Simulation summary

rhenium tetraboride (P63/mmc) by B3LYP => unit cell dimension a 2.944 Å, c-axis lattice parameter 10.802 Å; vs observed: a = 2.93, c = 10.815 Å (hexagonal, puckered boron layers linked by B2 dumbbells, 300 K, synchrotron powder XRD)
EuCdGeSe4 (Ama2) by optB88-vdW => unit cell dimension a 10.715 Å, cell parameter along the b axis 10.581 Å, c-axis lattice parameter 6.754 Å; vs observed: a = 10.752, b = 10.627, c = 6.674 Å (293 K, X-ray diffraction, on the paper's own axes)
C15 ScIr2 (Fd-3m) by DFT (PBE) => unit cell dimension a 7.403 Å; vs observed: a = 7.347 Å (C15)
Mn2Mo3O8 (P63mc) by DFT (PBEsol) => unit cell dimension a 5.759 Å, c-axis lattice parameter 10.083 Å; vs observed: a = 5.799, c = 10.268 Å (diffraction)
SrMgSnSe4 (Fdd2) by BLYP => unit cell dimension a 22.709 Å, cell parameter along the b axis 22.848 Å, c-axis lattice parameter 13.798 Å; vs observed: a = 21.76, b = 21.858, c = 13.406 Å (293 K, diffraction, on the paper's own axes)
A-type praseodymium(III) oxide by PBE+D3 => unit cell dimension a 3.889 Å, c-axis lattice parameter 6.078 Å; vs observed: a = 3.85, c = 6 Å (powder X-ray diffraction)
praseodymium calcium oxyborate (Cm) by BLYP => unit cell dimension a 8.271 Å, cell parameter along the b axis 16.330 Å, c-axis lattice parameter 3.669 Å, ∠(a, c) 101.38 deg; vs observed: a = 8.135, b = 16.067, c = 3.602 Å (295 K, powder XRD, on the paper's own axes)
barium mercury selenide BaHgSe2 (Pmc21) by rev-vdW-DF2 => unit cell dimension a 4.387 Å, cell parameter along the b axis 14.931 Å, c-axis lattice parameter 7.613 Å; vs observed: a = 4.358, b = 14.881, c = 7.59 Å (153 K, diffraction, on the paper's own axes)
inverse spinel iron orthotitanate (Imma) by r2SCAN meta-GGA => unit cell dimension a 5.841 Å, cell parameter along the b axis 5.932 Å, c-axis lattice parameter 8.750 Å
barium neodymium zinc oxide BaNd2ZnO5 (I4/mcm) by r²SCAN+rVV10 => unit cell dimension a 6.745 Å, c-axis lattice parameter 11.518 Å; vs observed: a = 6.76, c = 11.546 Å (tetragonal, x-ray powder Rietveld refinement)
cobalt tin sulfide Co3Sn2S2 (R-3m) by vdW-DF-cx => unit cell dimension a 5.309 Å, c-axis lattice parameter 13.007 Å; vs observed: a = 5.375 Å (shandite, X-ray diffraction)
tetragonal erbium phosphate by DFT (PBE) => unit cell dimension a 6.918 Å, c-axis lattice parameter 6.013 Å; vs observed: a = 6.851, c = 5.997 Å (xenotime, single crystal, single-crystal X-ray diffraction)
osmium diselenide (Pa-3) by DFT (PBEsol) => unit cell dimension a 5.938 Å; vs observed: a = 5.94 Å (C2 (pyrite type), diffraction)
chalcopyrite copper gallium diselenide by r²SCAN+D4 => unit cell dimension a 5.584 Å, c-axis lattice parameter 11.045 Å; vs observed: a = 5.59, c = 10.974 Å (chalcopyrite)
lawsonite (CaAl2Si2O7(OH)2·H2O) (Cmcm) by BLYP => unit cell dimension a 5.945 Å, cell parameter along the b axis 9.000 Å, c-axis lattice parameter 13.334 Å; vs observed: a = 5.854, b = 8.797, c = 13.139 Å (diffraction, on the paper's own axes)
KGaSnSe4 (I222) by r²SCAN+D4 => unit cell dimension a 6.440 Å, cell parameter along the b axis 8.205 Å, c-axis lattice parameter 8.202 Å
HfAu (P4/nmm) by PBE0 => unit cell dimension a 3.486 Å, c-axis lattice parameter 6.388 Å; vs observed: a = 3.46 Å (TiCu type (B11))
hexagonal perovskite Ba3MgSb2O9 by DFT (PBEsol) => unit cell dimension a 5.828 Å, c-axis lattice parameter 14.439 Å; vs observed: a = 5.844, c = 14.409 Å (diffraction)
strontium peroxide (I4/mmm) by B3LYP => unit cell dimension a 3.574 Å, c-axis lattice parameter 6.790 Å; vs observed: a = 3.567, c = 6.616 Å (tetragonal CaC2 type)
B33 ZrNi by rev-vdW-DF2 => unit cell dimension a 3.290 Å, cell parameter along the b axis 9.928 Å, c-axis lattice parameter 4.039 Å; vs observed: a = 3.262, b = 9.972, c = 4.103 Å (orthorhombic Cmcm, 300 K, powder XRD, on the paper's own axes)
perovskite neodymium gallate by BLYP => unit cell dimension a 5.707 Å, cell parameter along the b axis 7.881 Å, c-axis lattice parameter 5.524 Å; vs observed: a = 5.498 Å (295 K, X-ray Bond method, on the paper's own axes)
boron antimonide (F-43m) by rev-vdW-DF2 => unit cell dimension a 5.258 Å
monoclinic GaTe (C2/m) by revPBE+D3 => unit cell dimension a 16.883 Å, cell parameter along the b axis 4.087 Å, c-axis lattice parameter 10.249 Å, ∠(a, c) 102.00 deg; vs observed: a = 17.404, b = 4.077, c = 10.456 Å (on the paper's own axes)
tungsten boride W5B21 (P63/m) by revPBE => unit cell dimension a 9.033 Å, c-axis lattice parameter 6.385 Å